Computed values

PET-MAD-S 1.6 (machine-learned potential) gives ZrAuGe₂ [P4/mmm] a G_Hill of 34.16 GPa, a Young's modulus (Voigt–Reuss–Hill average) of 93.68 GPa, an elastic stiffness c11 of 156.3 GPa, an elastic stiffness c12 of 136.4 GPa, an elastic stiffness c13 of 82.77 GPa and an elastic stiffness c33 of 178.7 GPa.
HSEsol predicts that NaGeAs [R3m] (on the lattice of NaGeP) has a calculated minimum direct energy gap of 2.167 eV.
HSE06 gives In₃GaP₃As [Cm] a calculated minimum direct energy gap of 1.126 eV.
PET-OMat-S (machine-learned potential) predicts that iron palladium (FePd) [I4₁/amd] (+0.5% biaxial strain in the (001) plane) has a cell volume per atom of 13.9 A^3/atom.
MACE-MPA-0 (machine-learned potential) predicts that Pb3SnO [Pm-3m] has a G_Hill of 17.32 GPa, a Young's modulus (Voigt–Reuss–Hill average) of 47.68 GPa, an elastic stiffness c11 of 98.31 GPa, an elastic stiffness c12 of 47.20 GPa, an elastic stiffness c44 of 13.29 GPa and a highest zone-center phonon frequency of the computed cell of 85.01 cm⁻¹.
r2SCAN predicts that Pb₂SbAsO₄I₂ [Amm2] has an orientationally averaged electronic relative permittivity ε_r,∞ of 6.155 and a zero-frequency electronic refractive index (directional average) of 2.481.
r2SCAN gives zinc-blende SiGe [F-43m] (+1.2% uniaxial strain along [001]) (remark: without LO-TO splitting) a highest optical phonon frequency at Γ of 413 cm⁻¹. Measurements on Si0.5Ge0.5 (diamond-type random alloy, Fd-3m) find a highest zone-centre phonon of 490 cm⁻¹ (film, 300 K, Raman scattering).
HSE06 predicts that RbK₅P₂ [P3m1] (-0.75% biaxial strain in the (0001) plane) (remark: without LO-TO splitting) has a highest optical phonon frequency at Γ of 171 cm⁻¹.
GW (G0W0 from PBEsol) predicts that HgSn [Pm-3m] has a calculated energy gap of 0.00 eV. In experiments on HgSn (phase not stated), the band gap is 0 eV (a metal, no gap).
HSE06 predicts that YAu5 [F-43m] has a compression modulus of 126 GPa.
MN12-SX predicts that CsBiS₂ [R3m] has a calculated minimum direct energy gap of 2.343 eV. Experimentally, CsBiS2 (β, CsSbS2 type, P21/c) has a band gap of 1.43 eV.
r2SCAN predicts that BaSrCa₂Pt [P4/mmm] has an E_f of -0.46 eV per atom.
PBEsol gives MgZn₅SSe₅ [Pm] a cell volume per atom of 22.4 A^3/atom.
r2SCAN gives LaMn2AlGaB [P4mm] (remark: doubtful; without LO-TO splitting) a highest optical phonon frequency at Γ of 559 cm⁻¹.
PBEsol gives Mo₄WRu₃ [P4/mmm] (on the lattice of Ti4WRu3) an average DOS within approximately ±0.2 eV of the Fermi level of 1.647 states/eV per atom.
PBEsol predicts that Mg₂CdHgSe₄ [Pm] has a hole eff. mass (directional harmonic avg.) of 0.445 mₑ.